Computed values

We ran DFT-PBEsol on GdNbO4 [I41/amd, No. 141] and found that its net moment is 1.17 μB per atom.

When BaVO2S [Pmm2, No. 25] (AFM stacking of FM (001) layers) is calculated with DFT-PBEsol, the net moment is 0.00 μB per atom.

We ran DFT-PBEsol on CoV2RuO6 [R3] (+2% biaxial strain in the (0001) plane, other dimensions held) and found that its net moment is 0.30 μB per atom.

When Co3Si [P63/mmc] (spins alternating (0001) planes) is calculated with DFT-PBEsol, the net moment is 0.00 μB per atom.

We ran DFT (LDA) on Co5Ni2Cu [P3m1] (on the lattice of Co5Ag2Cu) and found that its net moment is 1.19 μB per atom.

As measured, CoFe (Pm-3m) has a saturation moment per atom of 2.5 μB (ordered CsCl type, 298 K, atomically ordered, approximate value). When CsCl-type CoFe is calculated with DFT-r2SCAN, the net moment is 2.37 μB per atom.

We ran DFT-r2SCAN on CuIn2SnO6 [P-6m2, No. 187] and found that its net moment is 0.12 μB per atom.

When Sr2CrHfO6 [Fm-3m, No. 225] is calculated with DFT-r2SCAN, the net moment is 0.20 μB per atom.

When LaVO2S [P4/mmm, No. 123] is calculated with DFT-PBE, the net moment is 0.33 μB per atom.

We ran DFT-PBE on V3MnAs2 [Pm, No. 6] and found that its net moment is 0.29 μB per atom.

We ran PBE+U on Rb2Ni2Ge2O7 [P-31m, No. 162] and found that its net moment is 0.00 μB per atom.

When W2RuFe3 [Ama2, No. 40] is calculated with DFT-PBEsol, the net moment is 0.37 μB per atom.

When Tl6MnGe2F18 [P-3m1, No. 164] is calculated with DFT-r2SCAN, the net moment is 0.11 μB per atom.

When SmTe [P63/mmc, No. 194] (initially wurtzite) is calculated with DFT-PBE, the net moment is 3.00 μB per atom.

We ran DFT-PBE on Mn6In2CN [P4/mmm, No. 123] and found that its net moment is 0.81 μB per atom.

We ran PBE+U on Co2NiZn7O10 [P3m1, No. 156] and found that its net moment is 0.10 μB per atom.

We ran DFT-PBEsol on Fe3Co2Ni [P-3m1, No. 164] (with the lattice vectors of Fe3Co2Pd) and found that its net moment is 2.11 μB per atom.

When Mn6ZnGeC2 [P4/mmm, No. 123] (+0.5% uniaxial deformation along [001]) is calculated with DFT-PBE, the net moment is 0.77 μB per atom.

When NiAs2O6 [P-31m, No. 162] (+1% (0001) biaxial strain) is calculated with PW91, the net moment is 0.22 μB per atom.

When RuIr [Cmmm, No. 65] is calculated with DFT-PBE, the net moment is 0.44 μB per atom.

When ScMnGe2Si [Cmmm, No. 65] is calculated with DFT-PBE, the net moment is 0.00 μB per atom.

We ran DFT-PBEsol on FeCo2Ni3 [P4mm, No. 99] and found that its net moment is 1.27 μB per atom.

We ran PW91 on Na5MnO4 [Pmn21, No. 31] (AFM stacking of FM (001) layers) and found that its net moment is 0.00 μB per atom.

When SrRuO3 (orthorhombic distorted perovskite (GdFeO3 type), Pnma) at ambient pressure is measured, the saturation moment per atom is 0.28 μB (high-field magnetization). We ran DFT-r2SCAN on SrRuO3 [Pm-3m] (at 10 GPa) and found that its net moment is 0.41 μB per atom.

When MgNiTi2O6 [R3, No. 146] is calculated with vdW-DF-C09, the net moment is 0.20 μB per atom.

We ran DFT-PBE on LiFe6Ga4 [R-3m] (-4.5% biaxial strain in the (0001) plane, other dimensions held) and found that its net moment is 1.02 μB per atom.

We ran SCAN on Cr2Se3 [R-3, No. 148] and found that its net moment is 0.00 μB per atom.

We ran DFT-PBE on ZrNb2Co9 [I4/mmm] and found that its net moment is 0.65 μB per atom.

When RhCo [R-3m, No. 166] (+3.6% (11-20) biaxial strain) is calculated with DFT-PBE, the net moment is 1.25 μB per atom.

We ran DFT-PBEsol on ZrMoMn2Ru4 [R-3m, No. 166] (-1.5% (0001) biaxial strain) and found that its net moment is 0.98 μB per atom.

We ran revPBE on FeCo2Pd [P4mm, No. 99] and found that its net moment is 1.64 μB per atom.

We ran LAK on CrVO3 [R3c] and found that its net moment is 1.00 μB per atom.